Simulation summary

formula, space group, case, method, remark, result, expt.
monoclinic NiZn13, "C2/m, #12", -, PBEsol, -, volume 14 Å³/atom, -
tetragonal Ta4Mn, "I4/m, #87", -, r²SCAN, -, density of states within about 0.2 eV of the Fermi level 0.784 states/eV per atom, -
trigonal Ag4CuIn3, "P3m1, #156", "biaxial ε∥ = +1.6%, (11-20) plane", vdW-DF3-opt1, -, density of states within about 0.2 eV of the Fermi level 0.296 states/eV per atom, -
monoclinic Li3AgH4Se4, "P2, #3", -, r²SCAN, -, energy of formation -0.6 eV/atom, -
tetragonal YScIn6, "P4/mmm, #123", -, PET-MAD-S 1.6 (machine-learned potential), -, energy of formation -0.5 eV/atom, -
In3BiTe4, I4/mmm, -, HSE06, doubtful, density of states within about 0.2 eV of the Fermi level 0.360 states/eV per atom, -
MgPb3Sn2S6, P3m1, -1% biaxial strain in the (0001) plane, r²SCAN, -, strain normal to the (0001) plane 0.945 %, -
trigonal ordered In0.375Ga0.625Se0.625S0.375, "P3m1, #156", "biaxial ε∥ = +1.5%, (0001) plane", rev-vdW-DF2, -, mean electron mass 0.09 m_e, -
Au6InSn2, C2/m, -, rMS-RPBEl, -, energy of formation -0.1 eV/atom, -
SiCP2, Pmn21, -, r²SCAN, -, volume 15 Å³/atom, -
tetragonal Ba2RuZnO6, "I4/mmm, #139", cell parameters taken from Sr2RuZnO6, r2SCAN+D3(BJ)-ATM, -, net moment 0.2 μB/atom, -
monoclinic C6H4BCl3N2Se, "C2/m, #12", at a pressure of 3 GPa, r2SCAN+D3(BJ), -, volume 12 Å³/atom, "C6H4BCl3N2Se (C2/m) at ambient pressure: volume = 14.43 Å³/atom (296 K, diffraction)"
tetragonal Lu5Ru4In, "P4/mmm, #123", -, r²SCAN, -, elastic constant C33 134.5 GPa; elastic constant C44 51.40 GPa; Poisson's ratio (Hill average) 0.292; longitudinal speed of sound in a polycrystal 3.854 km/s; transverse speed of sound in a polycrystal 2.088 km/s; elastic Debye temperature 257.5 K, -
tetragonal CsLiZnS2, "I-4m2, #119", -, PBEsol, -, elastic constant C33 50.88 GPa; elastic constant C44 20.23 GPa; Poisson's ratio (Hill average) 0.224; longitudinal speed of sound in a polycrystal 3.998 km/s; transverse speed of sound in a polycrystal 2.385 km/s; elastic Debye temperature 279.4 K, -
V6AlSn, P3, -, PET-MAD-S 1.6 (machine-learned potential), -, volume 14 Å³/atom, -
Pb2CoWO6, Fm-3m, -, TPSS, doubtful: it includes the strain energy of another functional's geometry, energy of formation -1.5 eV/atom, -